PbMg3Se2Te2 in No. 6, in the PbCd3Se2Te2 lattice by PBE -> mean NN distance 2.752 angstrom, mean bond length between the Mg site and its 4 nearest neighbours 2.778 angstrom
L10 PdPt by PBE -> V/N 15 Å^3/atom
VNbCO in R3m by PBE -> softest optical mode frequency at q = 0 (negative if unstable) 200.9 cm-1
TiWTe8 in No. 89 by PBEsol -> softest optical mode frequency at q = 0 (negative if unstable) -35.13 cm-1
BaAg2S2 in P-3m1 by PBE -> enthalpy of formation -0.9 eV/atom
NiAgCuIn in No. 47, in the PtAgCuIn lattice by AM05 -> total magnetic moment per atom 0.0 Bohr magnetons per atom
SrLaGaO4 in No. 107, +0.75% biaxial strain parallel to (110) by PBEsol -> total energy per atom referenced to zero strain 1.089 meV/atom, direction-averaged in-plane stress σip (positive for tension) 2.062 GPa
pyrochlore La2Ti2O7 in No. 227, +1% biaxial strain parallel to (001) by PBEsol -> total energy per atom referenced to zero strain 2.403 meV/atom, direction-averaged in-plane stress σip (positive for tension) 3.066 GPa
Hg4GeS6 in No. 9, +1.5% biaxial strain parallel to (001) by HSE06@PBE -> theoretical band gap 1.1 eV
Mg3F2Br4 in No. 139 by PET-MAD-S 1.6 (machine-learned potential) -> enthalpy of formation -2.3 eV/atom
Cd5S4Te in No. 166 by PBEsol -> theoretical band gap 0.0 eV [experiment: CdS0.8Te0.2 (alloy, wurtzite, P63mc): optical gap = 2.0 eV (film, direct allowed transition, optical transmission)]
M'-type YTaO4 by HSE06@PBE -> theoretical band gap 6.0 eV [experiment: optical gap = 5.1 eV (at an unstated temperature, from absorption and luminescence, on a powder)]
alpha-PbO2-type SnO2 in Pbcn by PBEsol (remark: doubtful) -> static dielectric constant ε0 13 [experiment: SnO2 (cassiterite, P42/mnm): static permittivity = 14 (natural mineral grains)]
3R-NbS2 in No. 160 by LDA -> V/N 18 Å^3/atom
Mg2YCP in P4mm by LDA (remark: doubtful: it includes the strain energy of another functional's geometry) -> enthalpy of formation -0.5 eV/atom
InGa2AlP4 in No. 6 by HSE06@PBE -> theoretical lowest direct band-gap energy E_dir 2.234 eV